V2FeRuAs2 (P21/m) (no spin) was studied in r2SCAN, where its calculated band gap equals 0.0 eV.

BaSrTiF6 (Aea2) was studied in r²SCAN+U, where its crystallographic density Dx equals 4.24 g cm⁻³ and its formation energy with respect to competing phases equals 94 meV/atom.

Experimentally, Sc2O3 (Ia-3) has a volume of 11.96 Å³/atom (diffraction). Within r2SCAN, Sc2O3 (scandium oxide) (No. 51) is found to have a V/N of 12 A^3/atom.

Within r²SCAN+U+rVV10, Cr1 F7 Sn1 (No. 4) is found to have a V/N of 13 A^3/atom.

Sc2 W1 (No. 129) was studied in r2SCAN, where its crystallographic density Dx equals 6.92 g cm⁻³, its formation energy with respect to competing phases equals 67 meV/atom, its energy of cohesion equals 5.27 eV per atom and its total DOS at the Fermi energy equals 0.74 per eV per atom.

Within r2SCAN, Au3 F4 Ir1 O1 (No. 2) is found to have a V/N of 15 A^3/atom.

Th3Pt4Sb4 (P-43m) was studied in HSE06 with spin-orbit coupling, where its offset of the lowest direct bandgap above the fundamental bandgap (HSE06 hybrid functional with spin–orbit interaction) equals 0.14 eV and its HSE06 band gap reduction due to spin-orbit coupling equals -0.05 eV.

Within r2SCAN, Cu2 Pd1 Si1 (No. 59) (no spin) is found to have a crystallographic density Dx of 8.66 g cm⁻³, an energy of cohesion of 4.39 eV per atom and a total DOS at the Fermi energy of 0.267 per eV per atom.

Within r²SCAN+rVV10, Fe3 Sb2 (No. 11) is found to have a V/N of 17 A^3/atom.

Ga2 O6 Ti1 Zn1 (No. 1) was studied in r2SCAN, where its E_form equals -2.3 eV per atom.

Nb2 Ni3 P4 (No. 62) was studied in r²SCAN+rVV10, where its V/N equals 13 A^3/atom.

Within r²SCAN+rVV10, Bi1 Cs1 Te2 (10-11) (No. 166) is found to have a γ_surf of 0.3 J m-2.

As2 Se3 Y4 (No. 63) was studied in r²SCAN+rVV10, where its E_form equals -2.0 eV per atom.

Ga1 In1 Se1 (No. 156) was studied in r²SCAN+rVV10, where its V/N equals 26 A^3/atom.

Cr1 In2 O3 (No. 12) was studied in r²SCAN+U, where its site magnetic moment (max.) equals 2.94 μB, its spontaneous magnetization equals 0.00 T and its E(lowest non-FM order) − E(FM) equals -37 meV per magnetic atom.

Within r2SCAN, Ag1 Cu7 Ir8 Re8 S32 (101) (No. 121) is found to have a γ_surf of 0.9 J m-2.